compound  symmetry  case  functional  remark  result  experiment
In₂CoF₄  I4/mmm, #139  -  HSE06  -  net moment 0.4 μB/atom  -
Na2PdC2  P-3m1  +2% biaxial strain in the (0001) plane, other dimensions held  GLLB-SC  doubtful  hole mass (harmonic mean over directions) 0.813 m_e  -
Sr₂TiSnO₆  I4/m, #87  (100) biaxial strain, ε = -4.5%  optB88-vdW  -  volume 12 Å³/atom  -
PbZnSSe  P3m1  -  PBEsol  -  mean electron mass 0.40 m_e  -
LiVC2O6  R32  -  PBE+D2  -  density of states within about 0.2 eV of the Fermi level 0.473 states/eV per atom; spin polarisation near the Fermi level 100 %; largest spin moment on one atom 1.565 μB  -
CdAl2SnO6  P-3m1  -1.5% biaxial strain in the (0001) plane  PBE0  -  calculated band gap 1.3 eV  -
NiRu  R3̄m, #166  -  PET-OMat-S (machine-learned potential)  -  energy of formation 0.2 eV/atom  -
HgCdSTe  R3m, #160  at p = 2 GPa  LDA  -  calculated band gap 0.0 eV  -
HfZrSnSiO₈  Pmmm, #47  -  PBEsol  -  volume 11 Å³/atom  -
Mn₆Ga₂CN  P4/mmm, #123  -  PBE  -  energy of formation -0.2 eV/atom  -
CsTlBr₂  P3̄m1, #164  -  PBE  -  lowest optical phonon at the zone centre (negative if imaginary) 22.86 cm⁻¹; mean electronic relative permittivity 3.283; long-wavelength refractive index (mean over directions) 1.812; birefringence (extraordinary less ordinary index) -0.005  -
Pd2Ni3  C2/m  spins alternating (010) planes  r2SCAN  -  largest spin moment on one atom 0.851 μB  -
TaNb₂P₃  Immm, #71  -  MACE-MPA-0 (machine-learned potential)  -  volume 15 Å³/atom  -
ScTaMo₂  P2/m, #10  +2% (001) biaxial strain, out-of-plane dimension fixed  PBE  -  density of states within about 0.2 eV of the Fermi level 1.032 states/eV per atom; mean Fermi velocity 3.895 10⁵ m/s; energy relative to the unstrained cell 15.89 meV/atom; mean in-plane stress, positive in tension 7.155 GPa  -
CaMnSe2  I41/amd  -  LDA  doubtful: it includes the strain energy of another functional's geometry  energy of formation -1.0 eV/atom  -
CuGaSSe  Cc  +1.5% biaxial strain in the (001) plane, other dimensions held  PBE  -  lowest optical phonon at the zone centre (negative if imaginary) 70.25 cm⁻¹  -
HfO₂  P4₂/nmc, #137  +2% [001] uniaxial strain, lateral dimensions fixed  GW (G0W0 from PBE)  -  calculated smallest direct gap 6.193 eV  unstrained HfO2 (monoclinic, P21/c): smallest direct gap = 5.61 eV (powder, 300 K, diffuse reflectance)
HfTiB4  P6/mmm  +1.2% uniaxial strain along [0001]  MACE-MPA-0 (machine-learned potential)  -  lowest optical phonon at the zone centre (negative if imaginary) 194.9 cm⁻¹  -
W₂Mo₂Se₃Te₅  Pm, #6  (001) biaxial strain, ε = -0.75%  r²SCAN+D3(BJ)  -  lattice constant a 6.095 Å; lattice constant b 3.394 Å; lattice constant c 13.84 Å; density 8.323 g/cm³; mean distance to the nearest neighbour 2.642 Å; shortest distance from Mo to its first shell of neighbours 2.522 Å  -
CaGe2  P-3m1  -  PBEsol  without LO-TO splitting  top optical phonon 237 cm-1  -
HfZr₂Se₆  I4/mmm, #139  -  PBEsol  -  volume 23 Å³/atom  -
CsLiNiF₆  F4̄3m, #216  -  HSE06  -  calculated band gap 4.0 eV  -
MgZnPI  -  2D form, uniaxially strained in-plane by +1%, normal to a shortest lattice vector  PBE+D3(BJ)  doubtful  ionization energy 3.3 eV  -
MnCoPtNi₅  Pmmm, #47  -  PBE  -  energy of formation -0.1 eV/atom  -